Calculated properties

We ran r2SCAN meta-GGA on Si clathrate VIII and found that its average volume per atom is 22.1 Å³/atom. Experiment gives Si (Fd-3m) a volume of 20.02 Å³/atom (298 K, diffraction). We ran r2SCAN meta-GGA on BaTi2As2 in I4/mmm and found that its number of electrons in occupied 5p states per Ba atom is 6.0, its occupied Ba 5p band center relative to the Fermi level is -14.07 eV, its number of electrons in occupied 3d states per Ti atom is 3.0, its occupied Ti 3d band center relative to the Fermi level is -1.55 eV, its number of electrons in occupied 4s states per As atom is 1.7 and its occupied As 4s band center relative to the Fermi level is -11.11 eV. When Pd4Sr2AsP3 in P-4m2, no. 115 is calculated with r2SCAN meta-GGA, the CIELAB lightness L* is 80, the CIELAB a* is -5, the b* (CIELAB color) is 28 and the metric chroma C*ab is 29. When Th2Au3Ga in Pmm2 is calculated with r2SCAN meta-GGA, the saturation magnetisation μ_0M_s is 0.041 T and the electron spin polarisation at εF is 3 %. When Ga3Ge in P4/mmm, no. 123 is calculated with r2SCAN meta-GGA, the number of electrons in occupied 4p states per Ge atom is 2.3 and the occupied Ge 4p band center relative to the Fermi level is -3.81 eV. We ran r2SCAN meta-GGA on Ga4InZn3Sr2 in P-4m2, no. 115 and found that its mean Bader charge on strontium atoms is 1.36 e, its mean Bader charge on zinc atoms is -0.29 e, its mean Bader charge on indium atoms is -0.10 e and its mean Bader charge on gallium atoms is -0.44 e. When RuTlCl6 in C2/c, no. 15 is calculated with r2SCAN+rVV10, the zz component of the Tl electric-field-gradient tensor in its principal axis system is 3.91 ×10²¹ V/m², the EFG asymmetry parameter η at the Tl site is 0.06, the zz component of the Ru electric-field-gradient tensor in its principal axis system is -3.42 ×10²¹ V/m², the EFG asymmetry parameter η at the Ru site is 0.30, the absolute value of eQV_zz/h at the ruthenium nucleus is 38.0 MHz and the highest zero-field quadrupole resonance frequency of the Ru nuclei is 11.2 MHz. We ran r2SCAN meta-GGA on Ga4Ir3Ru in I4/mmm, no. 139 and found that its formation energy per atom is -0.47 eV atom⁻¹. When MoInBiO6 in P-31c, no. 163 is calculated with r2SCAN meta-GGA, the zz component of the O electric-field-gradient tensor in its principal axis system is -3.32 ×10²¹ V/m², the EFG asymmetry parameter η at the O site is 0.84, the absolute value of eQV_zz/h at the oxygen nucleus is 2.05 MHz and the highest zero-field quadrupole resonance frequency of the O nuclei is 0.557 MHz. We ran r2SCAN meta-GGA on GdGeSbO6 in P312, no. 149 and found that its calculated lowest direct bandgap is 4.49 eV and its calculated SOC-corrected band gap is 4.29 eV. When Sn3Ir2RhY3 in P-62m, no. 189 is calculated with r2SCAN meta-GGA, the mean Bader charge on yttrium atoms is 1.70 e, the mean Bader charge on rhodium atoms is -1.22 e, the mean Bader charge on iridium atoms is -1.86 e and the mean Bader charge on tin atoms is -0.06 e. We ran r2SCAN meta-GGA on CuRhLaP2 in I-4m2, no. 119 and found that its mean Bader basin volume V_Bader of La is 19.8 Å³, its mean Bader basin volume V_Bader of Rh is 17.0 Å³, its mean Bader basin volume V_Bader of Cu is 11.7 Å³ and its mean Bader basin volume V_Bader of P is 17.3 Å³. We ran r2SCAN meta-GGA on InGa2Sn3 in Pn-3m and found that its volume-specific absorption cross-section σ_abs/V of a small sphere in H₂O (400–700 nm) is 9.7 μm²/μm³ and its volume-specific absorption cross-section σ_abs/V of a small sphere in H₂O (700–1350 nm) is 1.9 μm²/μm³. We ran HSE06 hybrid DFT on BaCuOsO6 in C2 and found that its calculated band-gap energy is 1.38 eV. When Ga3NiBa4 in Pmm2, no. 25 is calculated with r2SCAN meta-GGA, the average interband contribution to Im(ε) in the 800–2500 nm range is 22. We ran r2SCAN meta-GGA on Pt2Al3 in P-3m1 and found that its D(EF) is 0.17 per eV per atom. When C26H38N2 in P-1, no. 2 is calculated with r2SCAN+rVV10 shifted to the HSE06 gap, the n(589 nm) at 52° from the b axis is 1.58, the real part of the refractive index at 589 nm with the electric field 40° off the a axis is 1.75 and the refractive index at 22° from [001] at a wavelength of 589 nm is 1.79. When Cr2Fe3Si3O12 in Cc, no. 9 is calculated with r2SCAN+U, the VBM offset between the two spin channels is 0.22 eV and the CBM offset between the two spin channels is 0.15 eV. We ran r2SCAN+rVV10 on C18H12CuN2O2 in P21/c, no. 14 and found that its VBM offset between the two spin channels is 0.05 eV and its CBM offset between the two spin channels is 0.01 eV. When Sr2AgIrO6 in P-1 is calculated with r2SCAN meta-GGA, the bulk-to-shear modulus ratio is 3.64, the longitudinal sound velocity is 4.44 km s⁻¹, the transverse sound velocity is 1.99 km s⁻¹, the average acoustic velocity is 2.25 km s⁻¹, the characteristic Debye temperature Θ is 279 K and the minimal lattice thermal conductivity (k_min) is 0.82 W m⁻¹ K⁻¹. We ran r2SCAN meta-GGA on SnPt2SrSb in P4/nmm, no. 129 and found that its reflectance dip wavelength is 610 nm and its reflectivity at the dip is 53 %. When MgNb4Ru5 in P4/mmm is calculated with r2SCAN meta-GGA, the interband contribution to ε2 at 3 eV is 28 and the interband contribution to ε2 at 5 eV is 16. We ran r2SCAN+U on MoCaO3 in P-1, no. 2 and found that its conduction-band density-of-states effective mass is 4.9 m₀, its 300 K effective density of conduction-band states NC is 2.7e+20 cm⁻³, its energy separation to the next conduction band of the same spin is 0.05 eV, its hole effective mass mh* is 4.8 m₀, its hole DOS mass mdh is 8.4 m₀ and its effective valence band density of states (300 K) is 6.1e+20 cm⁻³. We ran r2SCAN meta-GGA on Al3Pd4Ge in R3, no. 146 and found that its CIELAB lightness L* is 80, its CIELAB a* is 0.00, its b* (CIELAB color) is 9 and its metric chroma C*ab is 9.